{"compound": "GaPO4", "space_group": "Cc", "method": "DFT-r2SCAN", "bulk elastic modulus [GPa]": 40}
{"compound": "MnCo2Zn2", "space_group": "R-3m", "method": "DFT-r2SCAN", "site-projected magnetic moment of Mn [μB]": 3.39, "site-projected magnetic moment of Co [μB]": 1.54, "site-projected magnetic moment of Zn [μB]": -0.05}
{"compound": "Na4Co3PaO8", "space_group": "C2/m", "method": "r2SCAN+U", "volume [Å³/atom]": 12}
{"compound": "BiSnMoO6", "space_group": "P42nm", "method": "r2SCAN+U", "EFG tensor eigenvalue Vzz for Bi [×10²¹ V/m²]": 18.1, "ηQ(Bi)": 0.13, "modulus of the bismuth nuclear quadrupole coupling e²Qq/h [MHz]": 185, "highest ν_NQR(Bi) [MHz]": 30.8, "EFG tensor eigenvalue Vzz for Sn [×10²¹ V/m²]": -8.46, "ηQ(Sn)": 0.81}
{"compound": "ZrTa2Se6", "space_group": "C2/m", "method": "r2SCAN+rVV10", "mean Bader charge on zirconium atoms [e]": 1.92, "mean Bader charge on tantalum atoms [e]": 1.76, "mean Bader charge on selenium atoms [e]": -0.91}
{"compound": "CsGaH4", "space_group": "Pnma", "method": "DFT-r2SCAN", "1s orbital population per H atom (occupied states)": 1.2, "barycentre of the filled part of the H 1s band referenced to the valence band edge Ev [eV]": -1.22}
{"compound": "LaAu4As", "space_group": "F-43m", "method": "DFT-r2SCAN", "shear modulus G [GPa]": 18.5, "modulus of elasticity in tension [GPa]": 52.7, "Poisson's coefficient ν": 0.42, "D_calc [g cm⁻³]": 13.3, "B [GPa]": 114, "universal anisotropic index": 0.03}
{"compound": "Ac4Ir2Se", "space_group": "R-3m", "method": "r2SCAN+rVV10", "⟨V_Bader⟩(Ac) [Å³]": 31.8, "⟨V_Bader⟩(Ir) [Å³]": 35.2, "⟨V_Bader⟩(Se) [Å³]": 36.4}
{"compound": "TiSnS2", "space_group": "R-3m", "method": "DFT-r2SCAN", "⟨V_Bader⟩(Ti) [Å³]": 8.9, "⟨V_Bader⟩(Sn) [Å³]": 28.4, "⟨V_Bader⟩(S) [Å³]": 23.8}
{"compound": "CaSc5Au6", "space_group": "Immm", "method": "DFT-r2SCAN", "calculated band-gap energy [eV]": 0.0}
{"compound": "Ba2TmInSe5", "space_group": "Cmc21", "method": "r2SCAN+rVV10", "E_form [eV/atom]": -1.9}
{"compound": "zinc blende MnTe", "method": "DFT-HSE06", "calculated band-gap energy [eV]": 2.8, "lab value": "MnTe (zincblende, F-43m): band gap = 3.2 eV (film)"}
{"compound": "PuGa2", "space_group": "P6/mmm", "method": "DFT-r2SCAN", "absolute value of the spin moment μS at the Pu site (SOC included) [μB]": 4.87, "net spin moment with SOC [μB per formula unit]": 5.40}
{"compound": "La3ScMg4", "space_group": "P4/mmm", "method": "DFT-r2SCAN", "shortest Sc–Mg distance [angstrom]": 3.17, "shortest La–Mg distance [angstrom]": 3.42}
{"compound": "Ti4Mo3Zn", "space_group": "Pmmm", "method": "DFT-r2SCAN", "worst-axis ρ0λ [×10⁻¹⁶ Ω m²]": 16.5}
{"compound": "Cs2KRhF6", "space_group": "Fm-3m", "method": "DFT-r2SCAN", "2p orbital population per F atom (occupied states)": 5.7, "barycentre of the filled part of the F 2p band referenced to the valence band edge Ev [eV]": -3.91}
{"compound": "Sr2Pd2Bi", "space_group": "C2/c", "method": "r2SCAN+rVV10", "⟨V_Bader⟩(Sr) [Å³]": 19.6, "⟨V_Bader⟩(Pd) [Å³]": 26.9, "⟨V_Bader⟩(Bi) [Å³]": 35.1}
{"compound": "RbMgAlCl6", "space_group": "P-31c", "method": "r2SCAN+rVV10", "electron effective mass m* [m_e]": 0.52}
{"compound": "Y4ZnIn3", "space_group": "P4/mmm", "method": "DFT-r2SCAN", "shortest Y–Zn distance [angstrom]": 3.08, "shortest Y–In distance [angstrom]": 3.24}
{"compound": "HfZr2Ni4Bi4", "space_group": "I-42m", "method": "DFT-HSE06", "calculated min. direct gap [eV]": 1.24, "calculated Eg (with SOC) [eV]": 0.53, "calculated spin-orbit-corrected direct band-gap energy [eV]": 1.01}
{"compound": "RbClO3", "space_group": "R3m", "method": "DFT-r2SCAN", "EFG tensor eigenvalue Vzz for Rb [×10²¹ V/m²]": 2.15, "ηQ(Rb)": 0.00, "modulus of the rubidium nuclear quadrupole coupling e²Qq/h [MHz]": 6.93, "highest ν_NQR(Rb) [MHz]": 3.47, "EFG tensor eigenvalue Vzz for Cl [×10²¹ V/m²]": -28.9, "ηQ(Cl)": 0.00}
{"compound": "Cu2O", "space_group": "Fd-3m", "method": "DFT-r2SCAN", "volume [Å³/atom]": 24, "lab value": "Cu2O (Pn-3m): volume = 12.96 Å³/atom (diffraction)"}
{"compound": "Na3Al2(PO4)2F3", "space_group": "Cmc21", "method": "r2SCAN shifted to the HSE06 gap", "absorption threshold for vertical transitions at α = 1 μm⁻¹ [eV]": 8.52, "calculated absorption threshold measured from the band-gap energy [eV]": 1.78, "absorption threshold for vertical transitions at α = 10 μm⁻¹ [eV]": 9.08, "α_dir(589 nm) [per μm]": 0.00, "ideal solar cell efficiency for a 0.5 μm thick absorber with direct absorption only [%]": 0.0}
{"compound": "Na2Tl2IrO6", "space_group": "C2/m", "method": "DFT-HSE06", "calculated band-gap energy [eV]": 0.0}
{"compound": "Co3Ir", "space_group": "Pnma", "method": "DFT-r2SCAN", "density of states at the Fermi energy [per eV per atom]": 0.74}
{"compound": "K2Ag2PuS4", "space_group": "C2/m", "method": "DFT-r2SCAN", "barycentre of the filled part of the Pu 5f band referenced to the valence band edge Ev [eV]": -1.30, "3p orbital population per S atom (occupied states)": 4.8, "barycentre of the filled part of the S 3p band referenced to the valence band edge Ev [eV]": -2.29}
{"compound": "YSc2Mg8", "space_group": "C2/m", "method": "DFT-r2SCAN", "EFG tensor eigenvalue Vzz for Y [×10²¹ V/m²]": -3.10, "ηQ(Y)": 0.75, "EFG tensor eigenvalue Vzz for Sc [×10²¹ V/m²]": 0.42, "ηQ(Sc)": 0.72, "modulus of the scandium nuclear quadrupole coupling e²Qq/h [MHz]": 2.23, "highest ν_NQR(Sc) [MHz]": 0.452}
{"compound": "ZrRh", "space_group": "Cmcm", "method": "DFT-r2SCAN", "avg. Im ε_inter for λ from 800 to 2500 nm": 36}
{"compound": "C6H10EuN3O11P2", "space_group": "C2/c", "method": "r2SCAN+rVV10", "bulk elastic modulus [GPa]": 32}
{"compound": "BaMg6Ga4", "space_group": "P-6m2", "method": "DFT-r2SCAN", "stiffness matrix element C11 [GPa]": 79.3, "stiffness matrix element C12 [GPa]": 30.5, "stiffness matrix element C13 [GPa]": 23.8, "stiffness matrix element C33 [GPa]": 101, "stiffness matrix element C44 [GPa]": 44.0}
{"compound": "La3CBi", "space_group": "Cmmm", "method": "r2SCAN+rVV10", "total magnetic moment per atom [Bohr magnetons per atom]": 0.1}
{"compound": "MoMnB2", "space_group": "Amm2", "method": "DFT-r2SCAN", "unscreened free-electron (Drude) plasma energy [eV]": 2.38, "lowest principal unscreened plasma frequency [eV]": 2.26, "lowest plasmon energy [eV]": 23.91, "total solar absorptance of an opaque surface [%]": 42, "light transmittance τv of a 10 nm layer [%]": 17, "hyperbolic bandwidth [eV]": 0.00}